Simulation summary

C₁₁H₁₅CuCl₂N₂O₂ [P1]
functional: HSE06+D3(BJ)
calculated lowest direct bandgap: 1.531 eV
m_h* (harmonic average over directions): 3.507 m_0

Zn₂MgS₃ [I-4m2]
functional: DFT-r2SCAN
remark: doubtful: it includes the strain energy of another functional's geometry
ΔH_f: -1.2 eV atom⁻¹

UBa₂Na₂O₂S₄ [P-1], +1.2% uniaxial strain parallel to [001]
functional: PET-MAD-S 1.6 (machine-learned potential)
volume: 24 Å^3/atom
experimental value: unstrained UBa2Na2O2S4 (P-1): volume 22.92 Å³/atom (100 K, diffraction)

In₂NiSn [P3m1]
functional: DFT-PBEsol
remark: doubtful
Fermi-surface average of v_F: 7.272 10⁵ m/s

TlLiO [C2/m]
functional: rVV10
volume: 17 Å^3/atom

Al₂Cu₄Y [I4/mmm]
functional: AM05
remark: doubtful: it includes the strain energy of another functional's geometry
ΔH_f: -0.3 eV atom⁻¹

Ga₅N₂P₂Sb [R3m]
functional: DFT-r2SCAN
volume: 18 Å^3/atom

AuCu3-type In₃U
functional: rVV10
remark: not the ground state
volume: 26 Å^3/atom
experimental value: volume 24.35 Å³/atom (diffraction)